{"formula": "HfSnS2Se2", "case": "sheet, +3% uniaxial strain in its plane, at right angles to a shortest lattice vector", "xc": "PBE", "strain energy per atom [meV/atom]": 4.677, "2D uniaxial stress σ (positive in tension) [N/m]": 1.064}
{"formula": "monoclinic CsRbGe2Cl6", "sg": "Pm, monoclinic", "xc": "LDA", "formation energy [eV/atom]": -1.50}
{"formula": "rhombohedral CrMoN2", "sg": "R-3m, rhombohedral", "xc": "SevenNet-l3i5 (machine-learned potential)", "remark": "not the ground state; doubtful: it relaxed to a cell whose proportions differ from the given one's by over 8%", "frequency of the lowest Γ-point optical mode (negative values denote imaginary frequencies) [1/cm]": -140.3}
{"formula": "zinc-blende GaN", "sg": "F-43m", "expt.": "GaN (P63mc): volume = 11.52 Å³/atom (diffraction)", "xc": "PET-OMat-S+D3(BJ) (machine-learned potential)", "volume per atom [Å³ per atom]": 11.5}
{"formula": "rhombohedral Ga7N2As5", "sg": "R3m, rhombohedral", "xc": "GFN1-xTB (tight binding)", "volume per atom [Å³ per atom]": 20.8}
{"formula": "rhombohedral Mg2CdHg3O6", "sg": "R3, rhombohedral", "case": "(0001)-plane biaxial strain: -1%", "xc": "PBEsol", "theoretical electronic band gap [eV]": 0.00}
{"formula": "CsCl-type cesium fluoride", "sg": "Pm-3m, cubic", "expt.": "CsF (Fm-3m): band gap = 10.0 eV", "xc": "PBEsol", "theoretical electronic band gap [eV]": 6.02}
{"formula": "monoclinic TaNb3As2P2", "sg": "Cm, monoclinic", "xc": "PBEsol", "formation energy [eV/atom]": -0.90}